Computed values

We ran LDA on rock-salt yttrium monoantimonide in Fm-3m, no. 225 and found that its volume is 27.8 Å³ per atom. In experiments on it, the volume is 29.28 Å³/atom (diffraction).